1. C₁₆H₈N₂ (P1̄), under 2 GPa: PET-OMat-S+D3(BJ) (machine-learned potential) cell volume per atom 9.1 Å³ per atom [lab value: C16H8N2 (P-1) at ambient pressure: volume = 10.38 Å³/atom (103 K, diffraction)]